DFT results

Formula; Symmetry; Case; Method; Remark; Result; experiment
BaPtTe; P-6m2; -; LDA; -; average volume per atom 27 A^3/atom; -
AlBGa₄Ir₄; C2/m; -; PBEsol; -; Debye characteristic temperature from elastic data 295.4 K; -
HgSeTe₃Zn₃; R3m; constrained to the HgZn₃STe₃ lattice; r2SCAN; -; "avg. NN distance rNN 2.580 Å; mean bond length between the Se site and its 4 nearest neighbours 2.525 Å"; -
CuAg2SnSe4; I-4; -; LDA; -; N(E) within ~0.2 eV of EF 0.553 states/eV per atom; -
LiGaSbH; P3m1; -; vdW-DF2; -; average volume per atom 23 A^3/atom; -
CdK₂S₄Sn; I4̄2m; under 1.5 GPa; DSH; -; computed electronic band gap 4.1 eV; CdK2S4Sn (monoclinic) at ambient pressure: band gap = 2.2 eV
NiPt2Au9; C2/m; -; PBEsol; -; frequency of the lowest Γ-point optical mode (negative values denote imaginary frequencies) 41.06 cm⁻¹; -
RbSe₂Y; R3m; constrained to the KYSe₂ lattice; HSE06; -; computed Eg (direct) 3.746 eV; -
beta-O₂Pb; -; (110) biaxial strain, ε∥ = +1.5%, ε⊥ = 0; PBEsol; without LO-TO splitting; highest Γ-point phonon frequency 584 cm⁻¹; unstrained O2Pb (P42/mnm): highest zone-centre phonon = 653 cm⁻¹ (Raman)
NbW5; P-3m1; -; LDA; -; average volume per atom 16 A^3/atom; -
AuGaTe₂; P1; -; HSE06; doubtful: it relaxed to a cell whose proportions differ from the given one's by over 8%; average volume per atom 32 A^3/atom; -
Cd₂Hg₂Te₅Zn; R3m; -; r2SCAN; -; "frequency of the lowest Γ-point optical mode (negative values denote imaginary frequencies) 17.22 cm⁻¹; isotropic average of the lattice thermal conductivity tensor at 300 K 1.272 W/(m K); κL perpendicular to c at 300 K 1.472 W/(m K); average lattice thermal conductivity of the isotopically pure crystal at 300 K 1.280 W/(m K)"; -
orthorhombic perovskite LaO₃Y; -; -; evGW0@PBEsol; -; computed Eg (direct) 8.042 eV; -
CuTiZr; P4/nmm; -; r²SCAN-L; -; N(E) within ~0.2 eV of EF 0.684 states/eV per atom; -
Al₃In₂P₂Sb₃; R3m; -; r²SCAN+SOC; -; formation energy per atom -0.3 eV/atom; -
ZrAsP; P4/nmm; -; PBEsol; -; "ρλ figure of merit for basal-plane transport 10.63 10⁻¹⁶ Ω m²; ρλ figure of merit for c-axis transport 42.95 10⁻¹⁶ Ω m²; Poisson's ratio (Voigt–Reuss–Hill average) 0.317; longitudinal wave velocity of the polycrystalline aggregate 5.643 km/s; transverse wave speed cT in a polycrystalline solid 2.922 km/s; Debye characteristic temperature from elastic data 376.7 K"; -